DFT results

wurtz-stannite Cu$_2$MnSiSe$_4$ | PBEsol | cell volume per atom: 21 Å3/atom
MgCdZn4Se6 [P3m1] | PBEsol | cell volume per atom: 24 Å3/atom
MgHg$_3$S$_4$ [P-43m] | PBEsol | cell volume per atom: 25 Å3/atom
Pb$_2$CdBeTe$_4$ [P3m1] | PET-OMat-S (machine-learned potential) | cell volume per atom: 37 Å3/atom
ScTi$_5$N$_6$ [C2/m], at 2 GPa | GFN1-xTB (tight binding) | cell volume per atom: 9 Å3/atom
Y$_2$Sn$_3$Si$_2$ [C2/m] | r2SCAN+rVV10 | cell volume per atom: 23 Å3/atom
Cd2Al2SiGeO8F2 [C2], -0.8% uniaxial strain along [010] | PBEsol | cell volume per atom: 11 Å3/atom
Pt$_2$CuSi [Fmmm] | PET-OMat-S (machine-learned potential) | cell volume per atom: 14 Å3/atom
HfTi$_7$O$_{16}$ [P1], under uniaxial strain of +1% in the [001] direction | r2SCAN | cell volume per atom: 11 Å3/atom
Ag2CoAl3 [P3m1] | MACE-MPA-0 (machine-learned potential) | cell volume per atom: 15 Å3/atom
RbBaP [F-43m] | PET-OMAD-S (machine-learned potential) | cell volume per atom: 38 Å3/atom
Fe$_5$Co$_6$In [Immm] | r2SCAN | cell volume per atom: 12 Å3/atom
ScPtCuTl [F-43m] | r2SCAN+SOC | cell volume per atom: 17 Å3/atom
Gd$_4$SnPTe$_2$ [Imma], C2/m ordering, 62% unlike pairs | PET-OMat-S (machine-learned potential) | cell volume per atom: 29 Å3/atom
C$_2$H$_6$Cd [P2$_1$/c] | r2SCAN+D3(BJ) | cell volume per atom: 10 Å3/atom [experiment: volume = 11.16 Å³/atom (150 K, diffraction)]
MoRu$_2$Ni [P4/mmm] | LAK | cell volume per atom: 14 Å3/atom
NbMoIr$_2$Co$_4$ [Amm2] | PBEsol | cell volume per atom: 13 Å3/atom
Y3MnFeSb3O14 [R-3m] | PBEsol | cell volume per atom: 12 Å3/atom
Ti3TaCo4 [R-3m] | BEEF-vdW | cell volume per atom: 13 Å3/atom
C$_6$Br$_3$I$_3$ [C2/c] | rev-vdW-DF2 | cell volume per atom: 25 Å3/atom
Sb4SeTe5 [Imm2], at 4.5 GPa | r2SCAN | cell volume per atom: 29 Å3/atom
Mg$_2$SiGeP$_2$As$_2$ [P1], P1 ordering, 50% unlike pairs | PET-OMat-S+D3(BJ) (machine-learned potential) | cell volume per atom: 22 Å3/atom
Cu$_2$CdSnSe$_3$Te [Amm2] | PBEsol | cell volume per atom: 25 Å3/atom
SrPbGe2O6 [Fm-3m], +0.75% uniaxial strain along [111] | PBEsol | cell volume per atom: 11 Å3/atom